| Compound | Symmetry | System | Theory | Remark | Result | experiment |
|---|---|---|---|---|---|---|
| IrCu4Ag | P3m1 | +3% uniaxial strain along [11-20] | LDA | - | volume 12.6 Å³/atom | - |
| ordered In0.2Ga0.8P0.4As0.6 | Imm2 | - | HSE06 | - | computed direct band gap 1.402 eV | - |
| FeB-type zirconium monogermanide | - | (001) plane strained biaxially by -2.25% | r2SCAN | - | lattice constant a 6.940 Å; b-axis lattice constant 3.826 Å; c lattice constant 5.480 Å; mass per unit volume 7.479 g/cm^3; average nearest-neighbor distance 2.663 Å; shortest Ge–neighbor distance in the first coordination shell 2.605 Å | - |
| zirconium cobalt phosphide ZrCo6P4 | P-6m2 | - | r2SCAN | - | volume 11.3 Å³/atom | - |
| magnesium iron iridium germanide Mg2FeIr4Ge3 | P-4m2 | - | r2SCAN | - | ΔHf -0.35 eV per atom | - |
| GaAl4P4As | R3m | - | r2SCAN | - | computed direct band gap 2.261 eV | - |
| yttrium manganese copper arsenide YMnCuAs2 | I-4m2 | fixed YMnCuP2 cell | r2SCAN | doubtful: it relaxed to a cell whose proportions differ from the given one's by over 8% | net magnetization 0.70 Bohr magnetons per atom | - |
| ordered WSe0.5Te1.5 | Pm | (001) plane strained biaxially by +1.5% | r2SCAN+D3(BJ) | - | DOS within ~0.2 eV of EF 0.185 states/eV per atom; strain energy per atom 6.410 meV atom⁻¹; ⟨σ∥⟩ (tension positive) 2.623 GPa | - |
| K2PdHg2Cl8 | C2/m | - | LDA | doubtful: it includes the strain energy of another functional's geometry | ΔHf -1.32 eV per atom | - |
| C20H20AsF6O4S12 | P-1 | at a pressure of 1 GPa | rVV10 | without LO-TO splitting | ω_max(Γ) 3091 cm-1 | - |
| C20H24N4O10 | P-1 | at a pressure of 1.5 GPa | PBEsol+D3(BJ) | - | computed VBM–CBM gap 1.63 eV | - |
| intermetallic Ta3VIr2 | Fmm2 | fixed Ta3VCo2 cell | HISS | - | DOS within ~0.2 eV of EF 0.363 states/eV per atom | - |
| C12H12S4 | P21/c | at a pressure of 4 GPa | r2SCAN+D3(BJ) | - | lattice constant a 5.903 Å; b-axis lattice constant 12.96 Å; c lattice constant 12.54 Å; mass per unit volume 1.973 g/cm^3; average nearest-neighbor distance 1.235 Å; shortest S–neighbor distance in the first coordination shell 1.728 Å | - |
| CuLuS2SeSr | Cmcm | - | WC | - | CBM effective mass 0.62 m0 | - |
| N2TeU2 | I4/mmm | +5.4% shear deformation between [100] and [001] | PBEsol+SOC | - | DOS within ~0.2 eV of EF 1.557 states/eV per atom; highest spin magnetic moment among all atomic sites 1.562 Bohr magnetons; maximum on-site orbital magnetic moment (absolute value) 1.739 Bohr magnetons | - |
| C6H3Cl2NO2 | P21/m | at a pressure of 2 GPa | r2SCAN+D3(BJ) | without LO-TO splitting | ω_max(Γ) 3239 cm-1 | - |
| barium niobium oxide Ba2Nb5O9 | P4/mmm | (100) plane strained biaxially by +0.75% | r2SCAN | - | volume 13.5 Å³/atom | unstrained Ba2Nb5O9 (P4/mmm): volume 13.29 Å³/atom (diffraction) |
| intermetallic NiAg5In4 | C2/m | (001) plane strained biaxially by +2.4% | optB88-vdW | - | DOS within ~0.2 eV of EF 0.448 states/eV per atom | - |
| In2Zn2O5 | P-3m1 | on the lattice of Sc2Zn2O5 | GW (G₀W₀@PBE) | - | computed VBM–CBM gap 2.15 eV | In2Zn2O5 (phase not stated): band gap 2.9 eV (3.6e+20 carriers per cm³) |
| MgZn3SeSTe2 | Cm | - | PBEsol | - | ΔHf -0.68 eV per atom | - |
| CsKTeF6 | P312 | - | HSE06 | - | computed VBM–CBM gap 5.37 eV | - |
| TiZr2Ru4Ge2Si2 | Immm | - | optB88-vdW | doubtful: it includes the strain energy of another functional's geometry | ΔHf -0.57 eV per atom | - |
| Ru2NiSn3 | Cmmm | - | HSE06 | - | computed VBM–CBM gap 0.00 eV | - |
| intermetallic Y2ScZn6Al6 | Fmmm | - | LDA | - | DOS within ~0.4 eV of EF 0.293 states/eV per atom | - |
| ordered W0.5Mo0.5SSe | P-6m2 | - | LDA | - | computed VBM–CBM gap 0.60 eV | W0.5Mo0.5SSe (alloy, P63/mmc): optical gap 1.74 eV (nanostructure, UV-Vis absorbance) |
| As (arsenic) | P42/mnm | - | LDA | - | volume 19.4 Å³/atom | As (R-3m): volume 21.52 Å³/atom (299 K, diffraction) |
| Mn5Fe2Co3 | P4/mmm | -1% biaxial strain in the (100) plane | SevenNet-l3i5 (machine-learned potential) | - | strain energy per atom -0.555 meV atom⁻¹; ⟨σ∥⟩ (tension positive) 0.819 GPa | - |
| Cd2SnHg3Te6 | Cm | at 4 GPa | WC | - | DOS within ~0.4 eV of EF 0.315 states/eV per atom | - |
| CrRhPd6 | P4/mmm | - | PBEsol | doubtful | lattice constant a 5.433 Å; c lattice constant 3.869 Å; mass per unit volume 11.54 g/cm^3; average nearest-neighbor distance 2.704 Å | - |
| Fe10SnSi | C2/m | - | r2SCAN | - | DOS within ~0.4 eV of EF 0.598 states/eV per atom; spin polarization P close to the Fermi level -41.26 %; highest spin magnetic moment among all atomic sites 2.757 Bohr magnetons | - |
| tantalum silicide Ta8Si | I4/mmm | - | LDA | - | computed VBM–CBM gap 0.00 eV | - |
| InSiTe3 | P-31m | +3% shear deformation between [11-20] and [1-100] | rev-vdW-DF2 | - | median of the optical transition energies 2.683 eV; strain energy per atom 2.122 meV atom⁻¹; τ_shear 0.724 GPa | - |